First-principles data

At the DFT (LDA) level, InAlN2 (space group Pmc21) (remark: doubtful: it includes the strain energy of another functional's geometry) shows an energy of formation of -0.93 eV/atom.

At the DFT (r2SCAN) level, Zr3PtNiZnAl3 (space group P-6) shows a bulk modulus of 142 GPa.

Experiment gives unstrained Ta3B4 (Immm) a volume of 10.30 Å³/atom (diffraction). At the DFT-PBEsol level, Ta3B4 (space group Immm) (-0.75% uniaxial strain parallel to [001]) shows a volume of 10.2 Å³/atom.

At the PBEsol+D3 level, RbNa2Li3P2 (space group R-3m) shows a hole mass (harmonic mean over directions) of 0.730 m_e.

At the DFT (LDA) level, HfPd (space group P4/nmm) (+3% biaxial strain in the (110) plane) shows a density of states within about 0.2 eV of the Fermi level of 0.947 states/eV per atom and a mean Fermi velocity of 2.292 10⁵ m/s.

According to rev-vdW-DF2, CO2 (carbon dioxide) (space group P42/mnm) has a mean electron mass of 0.73 m_e.

According to DFT-PBEsol, Fe3Au8 (space group C2/m) (no spin) (remark: doubtful: the average over energy may be far from the value at the Fermi level itself, and can even change the other way) has a density of states within about 0.4 eV of the Fermi level of 1.692 states/eV per atom.

At the MS0 level, HfTa2WC3 (space group R3m) shows a density of states within about 0.2 eV of the Fermi level of 0.305 states/eV per atom.

According to hybrid DFT (HSE06), ordered Zn0.4Cd0.6Se0.1S0.1Te0.8 (space group P1) ((001) biaxial strain, ε = +1%) has a calculated smallest direct gap of 1.635 eV.

According to r2SCAN0, C22H12Se2 (space group P1) has a calculated band gap of 2.52 eV.

According to PET-OMat-S (machine-learned potential), RhPt2Cu4Ni (space group I4/mmm) ((001) biaxial strain, ε = -1.5%) has an energy relative to the unstrained cell of 2.776 meV/atom and a mean in-plane stress, positive in tension of -2.349 GPa.

At the MACE-MPA-0 (machine-learned potential) level, MgBi2O6 (space group P-31m) shows a lowest optical phonon at the zone centre (negative if imaginary) of 40.42 cm⁻¹.

According to SevenNet-0 (machine-learned potential), Cr2CoGe (space group F-43m) has an energy of formation of -0.12 eV/atom.

At the DFT (r2SCAN) level, Sc5Pt4Mg (space group P4/mmm) (using the Sc5Pt4Zn cell parameters) shows a density of states within about 0.2 eV of the Fermi level of 0.544 states/eV per atom.

According to hybrid DFT (HSE06), ScBiSe3 (space group P21/m) has a transverse speed of sound in a polycrystal of 1.651 km/s and an elastic Debye temperature of 178.7 K.

According to DFT (r2SCAN), W2Ru5Ni (space group Amm2) ((001) biaxial strain, ε = -1%) has a lattice constant a of 4.256 Å, a lattice constant b of 5.388 Å, a lattice constant c of 9.428 Å, a density of 14.31 g/cm³, a mean distance to the nearest neighbour of 2.630 Å and a shortest distance from Ni to its first shell of neighbours of 2.609 Å.

At the DFT (r2SCAN) level, CuAlTe2 (copper aluminum ditelluride) (space group Pmn21) (remark: doubtful) shows a mean electron mass of 0.32 m_e.

In experiments on BaIn2O4 (monoclinic, P21/c), the band gap is 2.8 eV (powder, diffuse reflectance). According to HSE06+D3(BJ), BaIn2O4 (space group I4/mmm) has a calculated band gap of 2.41 eV.

According to PBEsol+D3(BJ), C28H24N2O4S4 (space group P-1) has a mean electron mass of 2.34 m_e.

According to hybrid DFT (HSE06), ordered Sb2SSe0.5Te1.5 (space group Imm2) has a calculated band gap of 0.00 eV.

At the hybrid DFT (HSE06) level, MoPd7 (space group I4/mmm) shows an elastic constant C33 of 251.9 GPa, an elastic constant C44 of 87.37 GPa, a Poisson's ratio (Hill average) of 0.329, a longitudinal speed of sound in a polycrystal of 4.991 km/s, a transverse speed of sound in a polycrystal of 2.518 km/s and an elastic Debye temperature of 342.1 K.

At the DFT-PBEsol level, Co3PdNi4 (space group C2/m) (+2% biaxial strain in the (100) plane, other dimensions held) shows a density of states within about 0.2 eV of the Fermi level of 1.216 states/eV per atom, a spin polarisation near the Fermi level of -73.98 %, a largest spin moment on one atom of 1.767 μB, an energy relative to the unstrained cell of 12.62 meV/atom and a mean in-plane stress, positive in tension of 8.853 GPa.

According to HSE06+D3(BJ), C10H8ClP3 (space group P-1) has a mean electron mass of 2.10 m_e.

At the DFT-PBEsol level, Pt4NiCu3 (space group P4/mmm) (-1.5% uniaxial strain parallel to [100]) shows a lattice constant c of 7.179 Å, a density of 16.27 g/cm³, a mean distance to the nearest neighbour of 2.603 Å, a shortest distance from Ni to its first shell of neighbours of 2.595 Å, a longest distance from Ni to its first shell of neighbours of 2.706 Å and a mean transverse strain of 0.645 %.

At the TM level, La4AgSe7 (space group C2/m) shows a density of states within about 0.4 eV of the Fermi level of 0.076 states/eV per atom.

At the DFT-PBEsol level, Ba2Bi2O7 (space group C2/m) shows a mean electron mass of 0.55 m_e.

According to mBJ, MgYNO (space group Pca21) (using the MgLaNO cell parameters) (remark: doubtful) has a mean electron mass of 1.24 m_e.

According to r2SCAN+rVV10, LaNiPtSn2 (space group P4/nmm) has a density of states within about 0.2 eV of the Fermi level of 0.530 states/eV per atom.

At the BEEF-vdW level, AgCo4Ni3 (space group P3m1) ((0001) biaxial strain, ε = -2.25%) shows a density of states within about 0.2 eV of the Fermi level of 1.074 states/eV per atom, a spin polarisation near the Fermi level of -71.07 %, a largest spin moment on one atom of 1.726 μB, an energy relative to the unstrained cell of 15.89 meV/atom and a mean in-plane stress, positive in tension of -9.863 GPa.

At the DFT-PBEsol level, Fe9Pt (space group P-6m2) (using the Ru9Pt cell parameters) shows a calculated band gap of 0.00 eV.

At the DFT-PBEsol level, Mg4Ge4Te3SSe4 (space group P1) shows a hole mass (harmonic mean over directions) of 0.787 m_e.

At the hybrid DFT (HSE06) level, SiSe2 (silicon diselenide) (space group I-42d) (at p = 6 GPa) shows a calculated smallest direct gap of 2.463 eV and a hole mass (harmonic mean over directions) of 0.402 m_e.